DFT-PBE predicts that MgBaNa2P2O8 (space group P-3) has an εs of 11.1.

DFT-PBE gives BSbO4 (space group P3121) an εs of 9.6.

PBE+D3(BJ) gives WS2 (tungsten disulphide) (space group P63/mmc) (+2% biaxial strain in the (0001) plane, other dimensions held) an εs of 11.8.

DFT-PBEsol predicts that ZrSnO3 (space group R3m) (+1% biaxial strain in the (0001) plane, other dimensions held) has an εs of 25.8.

DFT-PBE gives HgMgF4 (space group Cmmm) (+1.6% biaxial strain in the (100) plane, other dimensions held) an εs of 8.5.

DFT-PBEsol gives hexagonal InGaO3 (space group P63/mmc) (at 1.5 GPa) an εs of 12.3.

PBE+D3(BJ) gives PdBr2 (palladium dibromide) (space group C2/c) (+2.4% shear strain between [001] and [010]) (remark: doubtful) an εs of 7.4.

DFT-PBE gives Zn3CdS4 (space group P3m1) (+1.5% biaxial strain in the (10-10) plane, other dimensions held) an εs of 10.1.

PBE+D3(BJ) predicts that SbI3Cl8 (space group P-1) (remark: doubtful) has an εs of 7.3.

DFT-PBEsol predicts that HgNa4P2 (space group R-3m) (remark: doubtful) has an εs of 9.9.

DFT-PBEsol predicts that ZnMgO2 (space group P-4m2) (at 8 GPa) has an εs of 6.8.

DFT-PBEsol gives wurtzite cadmium(II) sulfide (-1.6% uniaxial strain along [11-20]) (remark: doubtful) an εs of 9.6. Measurements on unstrained CdS (P63mc) find a static permittivity of 9.5 (298 K).

DFT-PBE gives MgHgS2 (space group P3m1) (remark: doubtful) an εs of 12.7.

DFT-PBE gives K2NiF4-type C2S an εs of 17.4.

DFT-PBEsol predicts that antiperovskite Na3OCl (+2% biaxial strain in the (111) plane) has an εs of 19.5.

DFT-PBE gives Li3NaH4 (space group Pmmm) (+1.5% biaxial strain in the (100) plane, other dimensions held) an εs of 45.5.

DFT (r2SCAN) gives SrBa3Te4 (space group Pm-3m) (+2% uniaxial strain along [110]) an εs of 12.2.

DFT-PBE predicts that HfTiO4 (hafnium titanate) (space group F-43m) has an εs of 5.0. As measured, HfTiO4 (alloy, Pbcn) has a static permittivity of 33 (293 K, dielectric measurement at 1 kHz).

DFT (LDA) predicts that wurtzite aluminium nitride (+0.8% biaxial strain in the (10-10) plane) has an εs of 8.5. Experimentally, unstrained AlN (hexagonal, P63mc) has a static permittivity of 8.5.

PBE+D3(BJ) gives MgH4ZnO4 (space group P2/m) an εs of 8.4.

DFT-PBE gives InAlN2 (space group P3m1) (remark: doubtful) an εs of 11.3.

DFT-PBE predicts that TaLi2SbO6 (space group R3) (at 9 GPa) has an εs of 20.9.

DFT-PBEsol predicts that tetragonal PbTiO3 (space group P4mm) (+2% biaxial strain in the (001) plane) has an εs of 278.2. When unstrained PbTiO3 (tetragonal perovskite, P4mm) is measured, the static permittivity is 200 (298 K).

DFT-PBE gives GaLaBaO4 (space group I4mm) (+1.5% uniaxial strain along [001]) an εs of 49.9.

DFT-PBE predicts that HfZrO4 (hafnium zirconate) (space group Cmmm) (+6.75% shear strain between [100] and [010]) has an εs of 34.5. When Hf0.5Zr0.5O2 (alloy, Pca21) is measured, the static permittivity is 33.66 (at 100 kHz, 12 nm ALD ferroelectric film between TiN electrodes, annealed at 500 °C, from butterfly-shaped voltage sweep, capacitance-voltage).

DFT (r2SCAN) predicts that InScN2 (space group R-3m) (at 6 GPa) has an εs of 34.8.

DFT (LDA) gives beta-trilithium nitride (+2.25% biaxial strain in the (10-10) plane, other dimensions held) an εs of 13.4. In experiments on unstrained Li3N (P6/mmm), the static permittivity is 10.5 (in the basal plane, infrared reflectivity).

DFT-PBEsol predicts that KLiTa2O6 (space group R3) (-1.5% biaxial strain in the (0001) plane) has an εs of 53.2.

DFT-PBE gives PdLi2H4 (space group I4/mmm) (+3% biaxial strain in the (001) plane, other dimensions held) an εs of 10.9.

DFT-PBEsol predicts that Zn4S3Se (space group P3m1) has an εs of 9.3.

DFT (r2SCAN) gives SnWO5 (space group Pmc21) (+2% uniaxial strain along [001], other dimensions held) an εs of 8.0.

DFT-PBEsol predicts that PdRb2C2 (space group P-3m1) (on the lattice of K2PdC2) has an εs of 9.9.